Simulation summary

We ran HSEsol+SOC on the (010) surface of InGaTe3 in P21/c (8.1 Å film) and found that its calculated band gap is 1.55 eV.
When the (100) surface of Ba5SSe4 in Immm (6.9 Å film) is calculated with PBEsol+D3(BJ) (remark: doubtful: it includes the strain energy of another functional's geometry), the surface energy is 0.95 J/m2.
When triclinic Rb2Pt4Se3S3 in P1 is calculated with DFT (LDA) (remark: doubtful: it includes the strain energy of another functional's geometry), the energy of mixing from RbPt2Se3 and RbPt2S3 in the R-3m structure is 2.433 meV/atom.
When Zn substituting for Ge (site 2 of 2) in Sr2AuGe3 in Fmmm (1 in 12) is calculated with DFT-PBEsol, the density of states within about 0.4 eV of the Fermi level is 0.337 states/eV per atom.
When Ti substituting for Zr in Ba2ZrPdO6 in Fm-3m (1 in 4) is calculated with optB88-vdW+U, the calculated widest gap near the Fermi level is 0.558 eV and the calculated gap between filled and empty levels is 0.558 eV.
When monoclinic AgNCO in P2_1/m is calculated with vdW-DF-cx, the calculated widest gap near the Fermi level is 3.176 eV and the calculated gap between filled and empty levels is 3.176 eV.
When the orthorhombic Ti3SiO(110) surface in Cmcm (thickness t = 11.9 Å) is calculated with DFT-HSE06, the density of states within about 0.2 eV of the Fermi level is 0.359 states/eV per atom.
When the rhombohedral TaNb2C2(11-20) surface in R-3m (thickness t = 7.8 Å) is calculated with rev-vdW-DF2 (remark: doubtful: it includes the strain energy of another functional's geometry), the surface energy is 3.47 J/m2.
We ran PBEsol+DMFT on the neutral Co_Al defect in cubic Co2AlSi in Fm-3m (32 atoms per supercell) and found that its largest lasting moment of a d shell in the paramagnet is 1.198 μB and its largest instantaneous moment of a d shell is 1.672 μB.
When Mo substituting for Fe in CrFe2Ni9 in P4/mmm (1 in 8) is calculated with DFT-PBEsol, the lattice constant a is 3.498 Å, the lattice constant c is 10.51 Å, the mean distance from the doped site to its 12 nearest neighbours is 2.492 Å and the change in volume per atom is 0.774 %.
We ran DFT-PBEsol on rhombohedral WO3 (tungsten(VI) oxide) in R-3c and found that its volume is 13.8 Å³/atom. In experiments on WO3 (P21/c), the volume is 13.22 Å³/atom (diffraction).
When the Cl_C defect in trigonal AlNbCN in P3m1 (substituted fraction x = 1/9) is calculated with DFT-r2SCAN, the density of states within about 0.4 eV of the Fermi level is 0.318 states/eV per atom.
When P substituting for S (site 2 of 3) in Ge2S3Se in Cm (16.7% P) is calculated with HSE06+D3(BJ), the calculated widest gap near the Fermi level is 1.397 eV, the calculated gap between filled and empty levels is 1.397 eV, the net spin moment of the cell is 1 μB and the largest spin moment on one atom is 0.339 μB.
When the monoclinic Y3Sc2InN6(100) surface in C2/m (thickness t = 15.0 Å) is calculated with r2SCAN+D3(BJ), the surface energy is 2.86 J/m2.
We ran HISS on the (110) surface of tetragonal Li2O (lithium oxide) in P4_2/mnm (thickness t = 12.1 Å) and found that its electron affinity is 0.72 eV.
When a freestanding sheet of monoclinic PbGe2Br6 in C2/m (2L) is calculated with DFT-r2SCAN, the electron affinity is 4.12 eV.